Simulation summary

formula, symmetry, experiment, functional, volume [Å³/atom]
Sr4As2Se, "I-42d, No. 122", -, r²SCAN, 30
AlGaCuLiS4, "P2221, No. 17", -, r2SCAN+rVV10, 19
MgHgS2, P-4m2, -, r2SCAN+rVV10, 21
ZnCu4Si2S7, "Cc, No. 9", -, HSE, 18
Fe2RhB2, Cmmm, -, r²SCAN, 10
Cs2SiP2, "Ibam, No. 72", volume 32.66 Å³/atom (diffraction), HSE, 34
Sc15N17, "P4/nmm, No. 129", -, r2SCAN+rVV10, 12
InCaN, "Cmcm, No. 63", -, r2SCAN+rVV10, 18
TaZrRa2O6, "P63/mmc, No. 194", -, r²SCAN, 15
La2S3, "Ia-3, No. 206", La2S3 (Pnma): volume 25.78 Å³/atom (diffraction), r2SCAN+rVV10, 30
PbCu6MnW8O32, P1, -, r2SCAN+U, 12
CoFe8BaSi4, "I4/mcm, No. 140", -, r²SCAN, 14
ZnPtPd4I, "P4/mmm, No. 123", -, r²SCAN, 17
Zn2SiS4, I-4, -, r²SCAN, 20
FeGeSi30, "P1, No. 1", -, r2SCAN+rVV10, 20
LaY3Hf2Ta2N10, Pm, -, r²SCAN, 13
Li4KCsSe2S, "P4/nmm, No. 129", -, HSE, 23
Mo3V2O12, "C2/c, No. 15", -, r2SCAN+U, 17
Hf2PdPtAlSb, R3m, -, r²SCAN, 20
Ag2CuPt3, "P-31m, No. 162", -, r²SCAN, 15
In7ScO12, "R-3, No. 148", -, r²SCAN, 13
FeW4N70Br, "P1, No. 1", -, r2SCAN+rVV10, 15
HgAgLaSrO4, "P2/m, No. 10", -, r²SCAN, 20
Al4GaPd4, "P-4c2, No. 116", -, r²SCAN, 17